DFT results

formula; space group; system; experiment; functional; remark; result
Ta6MoW4Ru; Imm2, No. 44; -; -; WC; -; average DOS within approximately ±0.4 eV of the Fermi level 0.556 states/eV per atom
AgCu5P; P4/mmm; -; -; MACE-MPA-0 (machine-learned potential); -; lowest zone-centre optic mode frequency (negative when imaginary) 91.06 cm^-1
CaO; P6_3/mmc, No. 194; -; CaO (Fm-3m): volume 13.92 Å³/atom (298 K, diffraction); MS0; -; mean atomic volume 14 A^3/atom
Fe2Co3PtNi2; Cmmm, No. 65; -; -; PET-OMat-S (machine-learned potential); -; lowest zone-centre optic mode frequency (negative when imaginary) 113.1 cm^-1
AgCuZn4; C2/m, No. 12; -1.5% biaxial strain in the (100) plane; -; HSE; doubtful: it relaxed to a cell whose proportions differ from the given one's by over 8%; mean atomic volume 14 A^3/atom
TaV3O8; R-3; -; -; vdW-DF-C09; -; mean atomic volume 9 A^3/atom
ordered Cd0.5Hg0.5BeTe2; I-42m, No. 121; -; -; r²SCAN; -; E_form -0.4 eV per atom
AgSn2Sb; R-3m, No. 166; -1% biaxial strain in the (0001) plane; -; LDA; -; mean atomic volume 25 A^3/atom
PdAuIn2; P-3m1; -; -; LDA; -; E_form -0.4 eV per atom
NbW5Mo; Fmm2; +2% biaxial strain in the (010) plane, other dimensions held; -; GGA-PBEsol; -; "average DOS within approximately ±0.2 eV of the Fermi level 0.448 states/eV per atom; strain energy per atom 25.59 meV atom⁻¹; average of the two in-plane principal stresses (tension taken as positive) 12.29 GPa"
La2CrCu3P4; P-4m2; -; -; HSE; -; net spin moment 0.5 μB per atom
Fe2NiPb; P4/mmm, No. 123; -; -; r²SCAN; -; net spin moment 1.4 μB per atom
CuGa2PS2; I-4m2, No. 119; +1.5% uniaxial strain along [001]; -; LDA; -; "harmonic average of the effective mass of holes over crystal directions 0.233 m₀; strain energy per atom 1.099 meV atom⁻¹; uniaxial stress (tension positive) 1.255 GPa"
Hf2MoIn; P4/mmm, No. 123; -; -; HSE12s; -; theoretical band-gap energy 0.0 eV
Cu12Zn3Sn; P4/mmm, No. 123; -; -; GGA-PBEsol; -; E_form 0.0 eV per atom
La2CoAuC; P4/mmm, No. 123; -; -; GGA-PBEsol; -; mean atomic volume 20 A^3/atom
SrInGaO4; Imma, No. 74; -; -; SevenNet-l3i5 (machine-learned potential); -; bulk elastic modulus 117 GPa
body-centered cubic Ar; -; -; Ar (solid, Fm-3m): exciton binding energy 2.08 eV (20 K, n = 1 exciton, including central cell correction, vacuum ultraviolet reflectance), refractive index 1.29 (20 K); HSE06+BSE; -; "EB of the lowest-lying direct exciton 2.508 eV; lowest bright exciton energy 7.668 eV; BSE refractive index at 589 nm 1.392"
Pt2Al; Pmma, No. 51; -3% biaxial strain in the (100) plane; -; GGA-PBEsol; -; "average DOS within approximately ±0.4 eV of the Fermi level 0.245 states/eV per atom; strain energy per atom 33.85 meV atom⁻¹; average of the two in-plane principal stresses (tension taken as positive) -12.55 GPa"
Sr3Ga2As4; C2/m, No. 12; -; -; BEEF-vdW; -; average DOS within approximately ±0.2 eV of the Fermi level 0.079 states/eV per atom
Sr2AuO2I; R-3m, No. 166; -; -; MACE-MPA-0 (machine-learned potential); without LO-TO splitting; maximum zone-center phonon frequency (no LO-TO splitting) 507 cm^-1
C34H54S2; P-1, No. 2; -; -; vdW-DF3-opt1; doubtful: it includes the strain energy of another functional's geometry; E_form -0.1 eV per atom
MgMnSi; P4/nmm, No. 129; -; -; AM05+SOC; -; "average DOS within approximately ±0.2 eV of the Fermi level 0.519 states/eV per atom; maximum local spin moment 1.800 μ_B; maximum absolute local orbital moment 0.025 μ_B"
Ta2Nb2VC5; R3m, No. 160; +1.5% biaxial strain in the (0001) plane; -; GGA-PBEsol; -; "average DOS within approximately ±0.2 eV of the Fermi level 0.378 states/eV per atom; average of the two in-plane principal stresses (tension taken as positive) 8.473 GPa"